Computed values

crystal, symmetry, theory, remark, compression modulus [GPa], measured
zinc-blende Si0.5Ge0.5, -, AFQMC, -, 93, -
Cd2LaZn3, P6/mmm, PET-OMat-S (machine-learned potential), -, 60, -
SrZrF6, Fm-3m, PET-MAD-S 1.6 (machine-learned potential), -, 52, -
MgZr2C, R3m, MACE-MPA-0 (machine-learned potential), -, 72, -
AuSbO4, C2/c, DFT (LDA), -, 42, -
ScPt2Zn3, P6/mmm, hybrid DFT (HSE06), -, 138, -
TaMo4VC3, P3m1, PET-OMat-S (machine-learned potential), -, 243, -
ordered In0.5Al0.5S, C2/c, DFT-PBEsol, -, 24, -
VIrAl2, P4/mmm, PET-OMAD-S (machine-learned potential), -, 175, -
HfSi2Ge3N8, C2/m, SevenNet-l3i5 (machine-learned potential), -, 214, -
Ba2Ga2Al2Se7S, Cm, DFT-PBEsol, -, 31, -
CaYCu4, F-43m, hybrid DFT (HSE06), -, 67, -
molybdenum diboride, Pmmn, DFT-PBEsol, -, 300, "MoB2 (R-3m): bulk modulus = 299 GPa (powder, synchrotron XRD in a diamond anvil cell)"
YCu2As2, P-3m1, hybrid DFT (HSE06), -, 91, -
La2MnCo3Ge4, C222, PET-OMat-S (machine-learned potential), -, 86, -
Pb2In2STe4, R3m, rVV10, -, 35, -
LaYPd2, P4/mmm, DFT-PBEsol, -, 87, -
Sb4Te4Se3S, P1, DFT-PBEsol, -, 21, -
Ta2W2Co, I4/mmm, EAM (force field), not the ground state, 202, -
AuCu4In, F-43m, DFT-PBEsol, -, 140, -
zirconium monotelluride, P4/nmm, DFT-PBEsol, -, 62, -
Co2RhNi3Mg6, Immm, SevenNet-l3i5 (machine-learned potential), -, 100, -
HfMo3Se2Te6, P3m1, rVV10, -, 38, -
LaCuO3, Ama2, revPBE0, -, 121, -
Mg5CdIr4Ag2, I4/mmm, DFT-PBEsol, -, 122, -
ordered LaP0.5Sb0.5, P4/mmm, PET-OMat-S (machine-learned potential), -, 61, -
IrCoCuAl, F-43m, PET-OMat-S (machine-learned potential), -, 188, -
KIrS2, P-3m1, PET-OMat-S (machine-learned potential), -, 69, -
MnInAl2, I4/mmm, PET-OMat-S (machine-learned potential), -, 97, -
rock-salt LaAs, Fm-3m, PET-OMAD-S (machine-learned potential), -, 79, bulk modulus = 92 GPa
ordered V3Sn0.5Ge0.5, Pm-3, DFT-PBEsol, -, 187, -
AuCuS, Cmcm, DFT-PBEsol, -, 69, -